GGA-PBEsol run on rock-salt SnTe (Fm-3m) finished: mean atomic volume = 31.1 Å³/atom; vs lab value: volume 31.45 Å³/atom (diffraction)
PET-OMat-S (machine-learned potential) run on Cu2V2O7 (C2/m) finished: mean atomic volume = 15.0 Å³/atom; vs lab value: Cu2V2O7 (Fdd2): volume 12.71 Å³/atom (diffraction)
PET-MAD-S 1.6 (machine-learned potential) run on orthorhombic AsGaInSb (Pmm2), +1.5% biaxial strain in the (001) plane finished: mean atomic volume = 29.0 Å³/atom
MACE-MPA-0 (machine-learned potential) run on orthorhombic S₅Ta₂ (Cmmm) finished: mean atomic volume = 24.8 Å³/atom
PBE+U run on GdAgSi2 (C2/m) finished: mean atomic volume = 19.8 Å³/atom
GGA-PBEsol run on monoclinic B₈CrMn (C2/m) finished: mean atomic volume = 7.3 Å³/atom
GGA-PBEsol run on orthorhombic Ag₃Mo₂Ru₃ (Amm2) finished: mean atomic volume = 15.0 Å³/atom
SevenNet-l3i5 (machine-learned potential) run on RuCoCu2 (Fm-3m) finished: mean atomic volume = 12.6 Å³/atom